[r²SCAN] WTiSi(112) surface (No. 62): E_surf = 2.58 J m-2
[HSE] CuGe2P3 (No. 9): calculated E_g^dir = 1.07 eV, calculated band gap including spin-orbit coupling = 0.64 eV, ρ = 4.34 g cm⁻³, E_hull (compound itself excluded from the hull) = -23 meV per atom [measured: CuGe2P3 (E1, F-43m): optical gap 0.9 eV (powder, 300 K, diffuse reflection); CuGe2P3 (phase not stated): band gap 0.9 eV (298 K), density 4.318 g/cm³]
[G0W0 with spin-orbit coupling] ZnCd2S3 (No. 36): calculated bandgap energy = 2.75 eV
[r²SCAN] Mo6DySe8 (No. 148): elastic shear modulus = 39 GPa, E = 102 GPa
[RPBE] Ru3CoCa2B4(001) surface (No. 115): DFT-RPBE adsorption energy E_ads of H = -0.37 eV, CO adsorption energy (RPBE) = -1.485 eV, H adsorption energy minus CO adsorption energy (RPBE) = 1.12 eV
[vdW-DF3-opt2] yttrium sesquichloride (No. 12): formation energy = -2.09 eV per atom
[r2SCAN+U] MoMnSr2O6 (No. 14): OH* binding free energy ΔG_OH = -0.91 eV, overpotential for water oxidation to O₂ = 1.02 V, ΔG_O* − ΔG_OH* = 1.37 eV, abs(ΔG_O* − ΔG_OH* − 1.6 eV) = 0.23 eV
[HSE06+D3] Sn3BaS4 (No. 6): calculated E_g^dir = 1.16 eV, calculated band gap including spin-orbit coupling = 1.08 eV, ρ = 5.16 g cm⁻³, E_hull (compound itself excluded from the hull) = 42 meV per atom
[the study of a defect (r2SCAN, against HSE06's band edges)] Bi2La4O9 (No. 1), Na_i center: defect formation energy for a midgap Fermi level, minimized over the allowed atomic chemical potentials = 0.49 eV, E_f(Na_i) at E_F = E_VBM + E_g/2 with μ_Na at its elemental value = -0.83 eV
[r²SCAN] Cu3PdMg2(10-17) surface (No. 166): E_surf = 1.44 J m-2
[r²SCAN] zinc-blende GaP (F-43m), (110) surface: IP = 5.54 eV [measured: ionisation energy 5.95 eV ((110) face)]
[r²SCAN] GaCo3Nb2 (No. 194): incompressibility = 188 GPa
[r²SCAN] BaSnAs2O8 (No. 12): volume per atom = 15.2 Å³/atom
[r²SCAN] GaAg2Ca (No. 62): formation energy = -0.33 eV per atom
[r²SCAN] AlMn6Ge(31-2) surface (No. 12): E_vac − E_F = 4.48 eV
[optB88-vdW] diiodine hexaoxide (No. 2): net magnetization = 0.00 μB/atom
[r²SCAN] RuBa2O3 (No. 71): formation energy = -2.17 eV per atom
[r2SCAN+rVV10] Mg3Sb2 (Ia-3), neutral Mg vacancy: change in net magnetic moment per vacancy = 1.37 μ_B
[r²SCAN] In5As3Se3 (Pmm2), (110) surface (remark: on (110), C next to In, H to In and Se): r2SCAN activation energy for dissociation of adsorbed CH4 = 1.80 eV, DFT-r2SCAN reaction barrier for CH4 dissociation starting from the free molecule and clean surface = 1.659 eV, r2SCAN saddle-point energy for CH4 dissociation = 1.66 eV
[r²SCAN] V5Rb3O14 (No. 157): volume per atom = 15.9 Å³/atom [measured: volume 15.76 Å³/atom (296 K, diffraction)]
[RPBE] IrNiBa2(001) surface (No. 38), slab: large (remark: relaxed again to a c axis 14% longer than its try's): DFT-RPBE adsorption energy E_ads of H = -0.55 eV, DFT-RPBE adsorption energy E_ads of S = -2.339 eV, ΔE_H* − ΔE_S* (RPBE) = 1.79 eV
[r²SCAN] SnBeAg2Te4(112) surface (No. 121): E_surf = 0.31 J m-2
[r²SCAN] Bi2CaTe4 (No. 166): incompressibility = 22 GPa
[r²SCAN] ordered SrSe0.5S0.5(10-14) surface (No. 166): E_surf = 0.43 J m-2